- Lu2BiSbO6 in R3, +1% biaxial strain in the (0001) plane, other dimensions held: r²SCAN (remark: doubtful) lowest optical phonon at the zone centre (negative if imaginary) 38.29 cm⁻¹, mean electronic relative permittivity 3.961, long-wavelength refractive index (mean over directions) 1.990, birefringence (extraordinary less ordinary index) -0.059
- HgZnCdSe3 in Cc, No. 9, -2% uniaxial strain along [010]: r²SCAN lowest optical phonon at the zone centre (negative if imaginary) 25.89 cm⁻¹
- Ga2Al3As5 in I-4m2, No. 119: HSE volume 23 Å³ per atom
- Zr4CuAg in P4/mmm, No. 123: MACE-MPA-0 (machine-learned potential) shear modulus (Hill average) 38.24 GPa, Young's modulus (Hill average) 102.2 GPa, elastic constant C11 157.9 GPa, elastic constant C12 63.26 GPa, elastic constant C13 93.87 GPa, elastic constant C33 120.8 GPa
- Cu2CdSiTe2S2 in Fmm2, No. 42: GGA-PBEsol electron effective mass 0.14 electron masses
- Mg2CdZnSe4 in P-4m2, No. 115, -2% biaxial strain in the (110) plane: r2SCAN+D3(BJ) mean electronic relative permittivity 5.221, long-wavelength refractive index (mean over directions) 2.285
- In3AlNAs3 in Cm, No. 8: PET-OMat-S (machine-learned potential) lowest optical phonon at the zone centre (negative if imaginary) 33.80 cm⁻¹
- LaOsSi3 in I4mm, No. 107: PET-OMat-S (machine-learned potential) lowest optical phonon at the zone centre (negative if imaginary) 112.4 cm⁻¹
- NbNiSn in F-43m, No. 216: TPSS formation energy -0.2 eV per atom
- KBaHgAs in F-43m: r²SCAN lowest optical phonon at the zone centre (negative if imaginary) 54.22 cm⁻¹, mean lattice thermal conductivity at 300 K 0.519 W/(m K), mean lattice thermal conductivity at 300 K with a single isotope of each element 0.520 W/(m K)
- potassium selenide in Pnma, No. 62: r²SCAN calculated band gap 2.5 eV
- CdZnSSe in Pmm2, No. 25: rSCAN calculated smallest direct gap 1.416 eV; vs measured: Cd0.5Zn0.5S0.5Se0.5 (wurtzite, P63mc): band gap 2.45 eV (film, 300 K, optical transmission)
- Mg2Hf5Zr3Zn2 in Imm2, No. 44: GGA-PBEsol longitudinal speed of sound in a polycrystal 3.980 km/s, transverse speed of sound in a polycrystal 2.154 km/s, elastic Debye temperature 260.5 K
- dolomite-type SrMgC2O6: GGA-PBEsol (remark: doubtful) hole mass (harmonic mean over directions) 3.615 m_e
- BaZn2AgGa in I4mm, No. 107: GGA-PBEsol volume 22 Å³ per atom
- LaPdNi4 in Cmmm: PBEsol+DMFT largest lasting moment of a d shell in the paramagnet 0.259 μB, largest instantaneous moment of a d shell 1.035 μB, mass enhancement of the quasiparticles 2.004